strontium orthoplumbate (I4/mmm), at p = 4 GPa; PBE; bulk modulus 112 GPa
Fe5Co3Ni2 (Cmmm); EAM (force field) (remark: doubtful: it relaxed to a cell whose proportions differ from the given one's by over 8%); bulk modulus 163 GPa
ordered Hf<sub>0.5</sub>Zr<sub>0.5</sub>S<sub>0.5</sub>Se<sub>1.5</sub> (P3m1); PBE+D3(BJ); bulk modulus 37 GPa
MgCo<sub>3</sub>O<sub>4</sub> (P2/m); PET-OMat-S (machine-learned potential) (remark: doubtful); bulk modulus 153 GPa
B1 cadmium oxide; PET-OMat-S (machine-learned potential); bulk modulus 122 GPa [expt.: bulk modulus 150 GPa (powder, high-pressure X-ray diffraction)]
Ni<sub>2</sub>Al<sub>5</sub> (P6<sub>3</sub>/mmc); EAM (force field) (remark: doubtful: it relaxed to a cell whose proportions differ from the given one's by over 8%); bulk modulus 86 GPa
NaKNb2O6 (R3); SevenNet-l3i5 (machine-learned potential); bulk modulus 106 GPa [expt.: NaKNb2O6 (alloy, Amm2): bulk modulus 120.3 GPa (98% dense, resonant ultrasound spectroscopy)]
ScNi3 (Pm-3m); PET-OMat-S (machine-learned potential); bulk modulus 146 GPa